{"formula": "Na3Cd2IrO6", "sg": "C2/m, No. 12", "xc": "PBE", "ΔHf [eV/atom]": -1.19}
{"formula": "OsInGa2", "sg": "P4_2/mnm, No. 136", "xc": "PBE", "ΔHf [eV/atom]": -0.10}
{"formula": "HfCu2Zn", "sg": "Fm-3m, No. 225", "xc": "r²SCAN", "ΔHf [eV/atom]": -0.21}
{"formula": "Cs2NaGaI6", "sg": "Fm-3m, No. 225", "xc": "r2SCAN+rVV10", "ΔHf [eV/atom]": -1.18}
{"formula": "Ba2Mg14Pt3", "sg": "R-3m, No. 166", "xc": "r²SCAN", "ΔHf [eV/atom]": -0.40}
{"formula": "MgTiO3", "sg": "P-31c, No. 163", "case": "no spin", "measured": "MgTiO3 (R-3): formation enthalpy -1576.2 kJ/mol", "xc": "r2SCAN+U", "ΔHf [eV/atom]": -3.17}
{"formula": "LaEuO2S", "sg": "P3m1, No. 156", "xc": "r²SCAN", "ΔHf [eV/atom]": -3.13}
{"formula": "rhombohedral KNbO3", "sg": "R3m", "measured": "KNbO3 (orthorhombic perovskite, Amm2): formation enthalpy -1336 kJ/mol, or -2.769 eV/atom (powder, 298 K, oxide melt solution calorimetry with thermochemical cycle)", "xc": "PBE", "ΔHf [eV/atom]": -2.52}
{"formula": "ZrSnSe3", "sg": "Pnma, No. 62", "xc": "HSE06+D3", "ΔHf [eV/atom]": -1.12}
{"formula": "Cr2N", "sg": "P-31m, No. 162", "measured": "formation enthalpy -129 kJ/mol", "xc": "r²SCAN", "ΔHf [eV/atom]": -0.41}
{"formula": "UNCl", "sg": "R-3m", "xc": "r2SCAN+rVV10", "ΔHf [eV/atom]": -2.03}
{"formula": "U5Ge3C", "sg": "P63/mcm", "xc": "r²SCAN", "ΔHf [eV/atom]": -0.40}
{"formula": "KBaMo2O6", "sg": "I-4m2, No. 119", "xc": "r2SCAN+U", "ΔHf [eV/atom]": -2.38}
{"formula": "Cs3RbBr4", "sg": "Im-3m", "xc": "HSEsol", "ΔHf [eV/atom]": -1.91}
{"formula": "hexagonal CrSi2", "measured": "formation enthalpy -23.1 kcal/mol (298 K)", "xc": "PBE", "ΔHf [eV/atom]": -0.36}
{"formula": "Sr2CrNpO6", "sg": "I4/m, No. 87", "xc": "r2SCAN+U", "ΔHf [eV/atom]": -3.16}
{"formula": "Cs2RbCaCl5", "sg": "P4/mmm, No. 123", "xc": "r2SCAN+rVV10", "ΔHf [eV/atom]": -2.49}
{"formula": "MgMnNi2Si2", "sg": "P21/m", "xc": "r²SCAN", "ΔHf [eV/atom]": -0.46}
{"formula": "NaMnO2", "sg": "Pmmn", "xc": "HSE06", "ΔHf [eV/atom]": -1.90}
{"formula": "LuFeNi2B2", "sg": "Cmmm, No. 65", "xc": "r²SCAN", "ΔHf [eV/atom]": -0.44}
{"formula": "LiCoMoCl6", "sg": "Pnn2, No. 34", "xc": "r2SCAN+rVV10", "ΔHf [eV/atom]": -1.35}
{"formula": "Cu2PdO3", "sg": "C2/c, No. 15", "xc": "r²SCAN", "ΔHf [eV/atom]": -0.73}
{"formula": "Cu4WS5", "sg": "F-43m, No. 216", "xc": "r2SCANh", "ΔHf [eV/atom]": -0.34}
{"formula": "Fe4Pt", "sg": "I4/m, No. 87", "xc": "r²SCAN", "ΔHf [eV/atom]": -0.17}
{"formula": "LiSi2BO6", "sg": "C2, No. 5", "xc": "PBE", "ΔHf [eV/atom]": -2.59}
{"formula": "matlockite-type BaIF", "sg": "P4/nmm", "xc": "PBE0", "ΔHf [eV/atom]": -3.10}
{"formula": "EuPt5InP2", "sg": "P4/mmm, No. 123", "xc": "r²SCAN", "ΔHf [eV/atom]": -0.78}
{"formula": "KTaO3", "sg": "Pm-3m, No. 221", "measured": "formation enthalpy -1408 kJ/mol, or -2.919 eV/atom (perovskite, powder, calorimetry)", "xc": "r2SCAN+rVV10", "ΔHf [eV/atom]": -2.98}
{"formula": "TiVNi", "sg": "Cmcm, No. 63", "case": "no spin", "xc": "r²SCAN", "ΔHf [eV/atom]": -0.21}
{"formula": "LuOs2Si2", "sg": "I4/mmm, No. 139", "xc": "r²SCAN", "ΔHf [eV/atom]": -0.74}
{"formula": "SrCaAsCl", "sg": "R-3m, No. 166", "xc": "r2SCAN+rVV10", "ΔHf [eV/atom]": -1.96}
{"formula": "LiSm2IrO6", "sg": "P2_1/c, No. 14", "xc": "PBE", "ΔHf [eV/atom]": -2.31}